Simulation summary

compound, space group, system, method, remark, result, measured
Ca3GeO, "Imma, #74", "neutral calcium-site vacancy (V_Ca) (11-fold site), 30-atom simulation cell", DFT-PBEsol, -, calculated gap between filled and empty levels 0.000 eV, -
Sr2CuTeO6, I4/m, -, HSEsol, -, calculated gap between filled and empty levels 2.845 eV; largest spin moment on one atom 0.747 μB, "ordered moment = 0.69 μB (for Cu, at 1.5 K, by neutron diffraction)"
ordered CoGe0.5Si0.5, "P2_1, #4", "neutral silicon antisite on the cobalt site (Si_Co) (next to 6 Co, 3 Ge and 4 Si), 32-atom simulation cell", DFT-PBEsol, -, calculated gap between filled and empty levels 0.000 eV, -
In2GaP2As, P3m1, -, DFT (LDA), -, calculated gap between filled and empty levels 0.000 eV, -
BeCdHgSe3, "P3m1, #156", "substitutional gallium impurity at the beryllium site (Ga_Be), 1/4 substitution", AM05, "doubtful: the moment doesn't fit the electron count, so bands are partly filled on this k-mesh", calculated gap between filled and empty levels 0.000 eV, -
MoCrS2Se2, "P3m1, #156", -, rev-vdW-DF2, -, calculated gap between filled and empty levels 0.044 eV, -
ordered Si0.5Ge0.5, "P6_3mc, #186", "substitutional aluminum impurity at the silicon site (Al_Si) (site 2 of 2), 1/16 substitution", WC, -, calculated gap between filled and empty levels 0.000 eV, -
Si2CGe, I-42d, "Sb substituting for Ge, 1 in 8", DFT-PBEsol, -, calculated gap between filled and empty levels 0.000 eV, -